Cd4TeS3 [Pmn21]
functional: r2SCAN+rVV10
volume: 27.2 Å³ per atom

Ba2Mo3O10 [C2/m]
functional: r2SCAN+U
volume: 13.6 Å³ per atom

SrNi4Cu8 [I4/mmm]
functional: r2SCAN meta-GGA
volume: 12.9 Å³ per atom

CaLaMnSbO6 [Pc]
functional: r2SCAN+U
volume: 12.9 Å³ per atom

SrTaF7 [P21/m]
functional: r2SCAN0
volume: 12.9 Å³ per atom

Cu2BeSnTe4 [I-4]
functional: r2SCAN+rVV10
volume: 26.6 Å³ per atom

RbK2TbV2O8 [P-3m1]
functional: r2SCAN meta-GGA
volume: 16.7 Å³ per atom
expt.: volume = 17.04 Å³/atom (diffraction)

GeSb3Te6 [P21/m]
functional: r2SCAN+rVV10
volume: 32.9 Å³ per atom

NdOSe [Cmce]
functional: r2SCAN+rVV10
volume: 19.7 Å³ per atom

Mg2Si2Sb3P [C2]
functional: r2SCAN meta-GGA
volume: 27.5 Å³ per atom

Nb3B2 [P4/mbm]
functional: r2SCAN+rVV10
volume: 12.6 Å³ per atom

LiRhTe2 [P-3m1]
functional: r2SCAN+rVV10
volume: 21.4 Å³ per atom

Bi3InO6 [R-3]
functional: r2SCAN meta-GGA
volume: 16.6 Å³ per atom

RbNa2NbO4 [P21/m]
functional: r2SCAN meta-GGA
volume: 17.0 Å³ per atom

BaMg2(PO4)2 [R-3]
functional: r2SCAN meta-GGA
volume: 12.1 Å³ per atom

Ca2PdGe3 [P6/mmm]
functional: r2SCAN meta-GGA
volume: 21.9 Å³ per atom
expt.: volume = 21.82 Å³/atom (diffraction)

Y2O2(O2) [C2/m]
functional: HSE06 hybrid DFT
volume: 12.8 Å³ per atom
expt.: Y2O2(O2) (P21/c): volume = 17.16 Å³/atom (diffraction)

Mn4Ta2O9 [P-3c1]
functional: r2SCAN+U
volume: 11.7 Å³ per atom

Sc4CoAl [F-43m]
functional: revTPSS
volume: 19.6 Å³ per atom

MgZnSi2P4 [I-4]
functional: HSE06 hybrid DFT
volume: 20.0 Å³ per atom

Pd5Pt5Cu2 [C2/m]
functional: r2SCAN meta-GGA
volume: 14.6 Å³ per atom

HfN (hafnium nitride) [P-6m2]
functional: r2SCAN meta-GGA
volume: 12.0 Å³ per atom
expt.: HfN (Fm-3m): volume = 11.53 Å³/atom (diffraction)

Ta2V2C3 [C2/m]
functional: r2SCAN meta-GGA
volume: 11.3 Å³ per atom

K12Au5Bi [Immm]
functional: r2SCAN meta-GGA
volume: 39.8 Å³ per atom